[HSE06+D3] C4H16B5NO11 (P1), biaxial ε_∥ = +0.75%, (001) plane: calculated minimum direct energy gap = 7.201 eV
[DFT (PBEsol)] LiSb3O8 (C2/m): calculated minimum direct energy gap = 0.347 eV
[DD-r²SCANH] C3H12GaN (R3m), at a pressure of 8 GPa: calculated minimum direct energy gap = 8.472 eV
[r²SCAN+D4] C18H4Cl4As4S4 (P-1), uniaxially strained by +1.5% along [001]: calculated minimum direct energy gap = 1.006 eV
[CAM-B3LYP] monoclinic Ba2BiTaO6, uniaxially strained by +1.5% along [001]: calculated minimum direct energy gap = 6.370 eV, median ħω of optical transitions = 11.45 eV [expt.: Ba2BiTaO6 (R-3): band gap 3.2 eV (film, 40 nm, optical absorption)]
[DFT (PBEsol)] SbGa3N4 (Cm): calculated minimum direct energy gap = 1.548 eV
[DFT (LDA)] Na5CuAs2 (R-3m): calculated minimum direct energy gap = 0.380 eV
[hybrid DFT (HSE06)] Ba2TlNbO6 (R-3): calculated minimum direct energy gap = 3.966 eV
[HSE06+D3(BJ)] SnTeS4 (P-1), biaxial ε_∥ = +0.5%, (100) plane: calculated minimum direct energy gap = 1.490 eV
[DFT (LDA)] Al3GaBP5 (Cm), uniaxially strained by +1% along [001]: calculated minimum direct energy gap = 0.997 eV
[QSGW] HgSnF6 (R-3), on the lattice of HgVF6: calculated minimum direct energy gap = 7.505 eV
[HSEsol] CuAgGeS3 (Cm): calculated minimum direct energy gap = 0.581 eV
[B3PW91] TlC4O2F2 (P-1), +0.75% uniaxial strain along [010]: calculated minimum direct energy gap = 4.430 eV
[DFT (PBEsol)] B2PAs (I-42d), +1.6% [001] uniaxial strain, lateral dimensions fixed: calculated minimum direct energy gap = 1.380 eV
[HSE06+D3(BJ)] C6H8N2O2 (P21/c), at a pressure of 4 GPa: calculated minimum direct energy gap = 3.175 eV, hole eff. mass (directional harmonic avg.) = 1.896 m0
[hybrid DFT (HSE06)] OII-HfO2, biaxial ε_∥ = +1.5%, (001) plane: calculated minimum direct energy gap = 4.984 eV [expt.: unstrained HfO2 (phase not stated): smallest direct gap 5.9 eV]
[DFT (r2SCAN)] Ag3PS4 (P-43m): calculated minimum direct energy gap = 1.152 eV [expt.: Ag3PS4 (Pmn21): band gap 2.43 eV (powder, diffuse reflectance)]
[HSE06+D3] C6H4Br2S (P21/c), at 1 GPa: calculated minimum direct energy gap = 3.529 eV, hole eff. mass (directional harmonic avg.) = 2.058 m0
[PBE0] Mg2TiGeO6 (C2/m): calculated minimum direct energy gap = 4.857 eV
[TASK] Sn4TiS4Se6 (P3m1): calculated minimum direct energy gap = 0.861 eV
[hybrid DFT (HSE06)] AuTaF6 (P42/mcm): calculated minimum direct energy gap = 3.724 eV
[DD-r²SCANH] Sr2HfPtO6 (Fm-3m), at a pressure of 10 GPa: calculated minimum direct energy gap = 4.300 eV
[HSE12s] In4SnSe8 (R3m): calculated minimum direct energy gap = 0.580 eV
[r²SCANh] Ba3Ti2O7 (Imm2), biaxial ε_∥ = -3%, (010) plane: calculated minimum direct energy gap = 3.268 eV